tetragonal CsFe2O4 in #82 | r2SCAN+U | net magnetic moment μ 0.14 μ_B/atom
tetragonal GeVO4 in #109 | r²SCAN | theoretical smallest direct gap 0.95 eV
orthorhombic Ag2IBr in #33 | r2SCAN+rVV10 | net magnetic moment μ 0.00 μ_B/atom
orthorhombic Fe3O4 in #74 | HSE06 | theoretical smallest direct gap 0.97 eV | ρ 5.16 g cm⁻³; vs observed: Fe3O4 (magnetite, Fd-3m): density 5.175 g/cm³ (specific gravity)
cotunnite-type PbBr2 in #62 | r²SCAN | ρ 6.44 g cm⁻³ | cohesive energy E_c 2.89 eV/atom; vs observed: density 6.66 g/cm³ (298 K), cohesive energy 2.4 eV per atom
rhombohedral Cs2Sr8S9 in #166 | r²SCAN | atomic volume 30.2 A^3/atom
CeMgF6 in R-3 | r²SCAN | atomic volume 15.7 A^3/atom
triclinic ScTi3S6 in #1 | PBE | degree of current spin polarization (negative when minority-spin dominated) 0.0 %
tetragonal Ca2Ni4SiP3 in #99 | r²SCAN | enthalpy of formation -0.87 eV/atom
monoclinic FeSbO2F2 in #15 | r2SCAN+U | max. atomic moment 4.03 Bohr magnetons | magnetization 0.00 T | energy by which FM order is favored over the best competing order -72 meV per magnetic atom
tetragonal K2SrP4O12 in #82 | PBEsol, Reuss's bound at 300 K | PBEsol-calculated K_Reuss at 300 K 22.6 GPa
K2Sr(O2)2 in I-42d | DD-r2SCANH with spin-orbit coupling | E_g^dir − E_g (DD-r2SCANH) 0.09 eV
LiTlPo in R-3m | r2SCAN+rVV10 | ρ 7.25 g cm⁻³ | decomposition energy (negative if stable) 52 meV per atom | cohesive energy E_c 2.70 eV/atom
orthorhombic NaCuV2O6 in #23 | PBEsol | ρ 4.81 g cm⁻³ | total density of states (TDOS) at E_F 0.17 per eV per atom
tetragonal Y2WO6 in #136 | PBE | net magnetic moment μ 0.00 μ_B/atom
TlBr2 in I41/a | PBE | atomic volume 39.5 A^3/atom; vs observed: TlBr2 (Pnna): volume 36.14 Å³/atom (diffraction)
tetragonal RbReF5 in #123 | r²SCAN | ρ 4.61 g cm⁻³ | decomposition energy (negative if stable) 46 meV per atom | cohesive energy E_c 4.37 eV/atom
RbFeO2 in P6322 | r2SCAN+U | net magnetic moment μ 0.00 μ_B/atom
tetragonal Eu2Pd5Cu in #123 | r²SCAN | ρ 10.61 g cm⁻³ | decomposition energy (negative if stable) 94 meV per atom | cohesive energy E_c 4.10 eV/atom | total density of states (TDOS) at E_F 1.28 per eV per atom
Sm2MnTiO6 in P21/c | HSE06 | enthalpy of formation -3.20 eV/atom
trigonal SbP2Se3Cl3 in #157 | r2SCAN+rVV10 | enthalpy of formation -0.47 eV/atom
cubic K3Ag in #225 | r²SCAN | atomic volume 44.4 A^3/atom
beta-Li3N, temperature: 300, doping: 21 | r²SCAN | maximum p-type power factor along the best axis at 300 K (τ = 10 fs) 17.6 μW/(cm K²) | best-to-worst-axis S²σ ratio at 300 K, at the hole concentration that maximizes the best-axis S²σ 2.5
BaTa2Se4 in Cmm2 | r2SCAN+rVV10 | bulk modulus 72 GPa